{"formula": "Tl8Ge5O14", "sg": "R-3c", "xc": "DFT-HSE06", "calculated smallest direct gap [eV]": 3.03, "calculated energy gap including spin-orbit interaction [eV]": 2.91}
{"formula": "GaAs3O6", "sg": "P31c", "xc": "DFT-HSE06", "calculated smallest direct gap [eV]": 5.00, "ρ_calc [g/cc]": 3.13, "E_hull (compound itself excluded from the hull) [meV per atom]": 35}
{"formula": "spinel CdIn2Se4", "sg": "Fd-3m", "xc": "DFT-r2SCAN", "calculated smallest direct gap [eV]": 0.86, "experimental value": "CdIn2Se4 (β): smallest direct gap = 1.49 eV (300 K, unpolarized, absorption)"}
{"formula": "Ca2GeO4", "sg": "Fd-3m", "xc": "DFT-HSE06", "calculated smallest direct gap [eV]": 4.16}
{"formula": "In3P3Se4S8", "sg": "C2", "xc": "HSE06+D3", "calculated smallest direct gap [eV]": 3.18, "calculated energy gap including spin-orbit interaction [eV]": 2.93, "ρ_calc [g/cc]": 3.85, "E_hull (compound itself excluded from the hull) [meV per atom]": 27}
{"formula": "RbNaTeO3", "sg": "P21/c", "xc": "DFT-HSE06", "calculated smallest direct gap [eV]": 4.90}
{"formula": "LiYGe", "sg": "F-43m", "xc": "DFT-HSE06", "calculated smallest direct gap [eV]": 1.13, "calculated energy gap including spin-orbit interaction [eV]": 1.11}
{"formula": "CaSi4O9", "sg": "P321", "xc": "DFT-HSE06", "calculated smallest direct gap [eV]": 6.65}
{"formula": "rubidium strontium oxide (Rb2SrO2)", "sg": "Pbcn", "xc": "DFT-HSE06", "calculated smallest direct gap [eV]": 2.95, "calculated energy gap including spin-orbit interaction [eV]": 2.94, "ρ_calc [g/cc]": 3.97}
{"formula": "LiAl2AsS2", "sg": "I-4m2", "xc": "DFT-HSE06", "calculated smallest direct gap [eV]": 2.82}
{"formula": "Sr3SbBr3", "sg": "Pm-3m", "xc": "DFT-HSE06", "calculated smallest direct gap [eV]": 2.29}
{"formula": "copper magnesium oxide (CuMgO2)", "sg": "Cmme", "xc": "r2SCAN+U", "calculated smallest direct gap [eV]": 1.43}
{"formula": "litharge (PbO)", "xc": "DFT-HSE06", "calculated smallest direct gap [eV]": 3.23, "experimental value": "smallest direct gap = 2.84 eV (300 K, optical absorption)"}
{"formula": "SiSe2", "sg": "P42/nmc", "xc": "DFT-HSE06", "calculated smallest direct gap [eV]": 2.27, "calculated energy gap including spin-orbit interaction [eV]": 1.90, "experimental value": "SiSe2 (phase not stated): band gap = 2.4 eV"}
{"formula": "alpha-AgGaO2", "xc": "DFT-HSE06", "calculated smallest direct gap [eV]": 3.42, "calculated energy gap including spin-orbit interaction [eV]": 2.01, "experimental value": "band gap = 2.38 eV (α, delafossite); AgGaO2 (β, Pna21): band gap = 2.1 eV"}
{"formula": "NaSnN", "sg": "P63mc", "xc": "DFT-HSE06", "calculated smallest direct gap [eV]": 2.25}
{"formula": "Y2Po3", "sg": "Fddd", "xc": "DFT-HSE06", "calculated smallest direct gap [eV]": 0.94, "calculated energy gap including spin-orbit interaction [eV]": 0.00}
{"formula": "K2SiP2", "sg": "Ibam", "xc": "DFT-HSE06", "calculated smallest direct gap [eV]": 2.56, "ρ_calc [g/cc]": 2.05, "E_hull (compound itself excluded from the hull) [meV per atom]": -113}
{"formula": "yttrium scandium aluminum oxide (YScAl2O6)", "sg": "Pmn21", "xc": "DFT-HSE06", "calculated smallest direct gap [eV]": 6.81, "calculated energy gap including spin-orbit interaction [eV]": 6.70}
{"formula": "Ca4(CN2)N2", "sg": "P2/m", "xc": "DFT-HSE06", "calculated smallest direct gap [eV]": 2.72, "ρ_calc [g/cc]": 2.64, "E_hull (compound itself excluded from the hull) [meV per atom]": 19}
{"formula": "Al3BC3", "sg": "P63/mmc", "xc": "DFT-r2SCAN", "calculated smallest direct gap [eV]": 2.70}
{"formula": "Ba2Al2GeO3", "sg": "R32", "xc": "DFT-HSE06", "calculated smallest direct gap [eV]": 2.06, "calculated energy gap including spin-orbit interaction [eV]": 1.98}
{"formula": "copper beryllium aluminum sulfide (CuBe2AlS4)", "sg": "Pmn21", "xc": "DFT-HSE06", "calculated smallest direct gap [eV]": 4.18}
{"formula": "cadmium tin oxide (CdSn2O5)", "sg": "Cmcm", "xc": "DFT-HSE06", "calculated smallest direct gap [eV]": 2.32, "calculated energy gap including spin-orbit interaction [eV]": 2.14, "ρ_calc [g/cc]": 6.38, "E_hull (compound itself excluded from the hull) [meV per atom]": 73}